First-principles data

- AlScLa₂O₆ (space group P4/mmm, #123), at 8 GPa: r2SCAN electron effective mass 0.57 m₀
- WNbSSe3, sheet: RPBE+SOC (remark: doubtful: it includes the strain energy of another functional's geometry) formation enthalpy -0.6 eV atom⁻¹
- Sr2FeMoO6 (space group Fm-3m): PET-OMat-S (machine-learned potential) V/N 13 Å³/atom [measured: Sr2FeMoO6 (I4/mmm): volume 12.28 Å³/atom (diffraction)]
- InGaAl2O6 (space group R3), -2% uniaxial strain along [0001]: RPBE E_strain 3.509 meV per atom, axial stress under uniaxial loading (tensile positive) -5.430 GPa
- Ru₂WTi (space group P4/mmm, #123): AM05 (remark: doubtful: it includes the strain energy of another functional's geometry) formation enthalpy -0.3 eV atom⁻¹
- Pd3Nb2Se8 (space group Pbam), -1.2% biaxial strain in the (010) plane: PBE cell parameter a 11.10 Å, cell parameter along the b axis 15.69 Å, length of lattice vector c 3.569 Å, density ρ 6.076 g/cm3, mean nearest-neighbour (NN) spacing 2.492 Å, distance from selenium to the closest atom in its first coordination shell 2.464 Å
- Mg2SiGeO6 (space group R3): PBE V/N 9 Å³/atom
- rock-salt MgSe (space group Fm-3m), +1.2% biaxial strain in the (111) plane: PBE V/N 21 Å³/atom
- TaInPCl, sheet: PBE (remark: without LO-TO splitting) ω_max(Γ) 437 cm-1
- GdLiOS (space group P4/nmm, #129), -0.5% biaxial strain in the (001) plane: PBE magnetization M 1.8 μ_B/atom
- Nb₂CN (space group Imm2, #44), +1.5% biaxial strain in the (001) plane: PBEsol density of states N(E) averaged over approximately EF ± 0.2 eV 0.519 states/eV per atom, average electron speed at the Fermi level 3.396 10⁵ m/s, E_strain 10.30 meV per atom, average in-plane stress (tensile positive) 9.923 GPa
- Al₂NP (space group P3m1, #156), at 15 GPa: PBE cell parameter a 3.365 Å, length of lattice vector c 11.19 Å, density ρ 2.996 g/cm3, mean nearest-neighbour (NN) spacing 2.000 Å, distance from nitrogen to the closest atom in its first coordination shell 1.849 Å, maximum first-shell bond length around nitrogen 1.990 Å
- GaRbCs₂F₆ (space group Fm3̄m, #225): HSE06 theoretical energy band gap 8.0 eV
- Ni₅Pt₄Fe₃ (space group Pmmm, #47): r2SCAN (remark: doubtful: it includes the strain energy of another functional's geometry) formation enthalpy -0.2 eV atom⁻¹
- Pt5Ge2Si3 (space group C2/m): PBEsol (remark: without LO-TO splitting) ω_max(Γ) 387 cm-1
- HfZr₃O₈ (space group Pmm2, #25), +1.5% uniaxial strain along [100]: PBEsol theoretical direct band gap 4.130 eV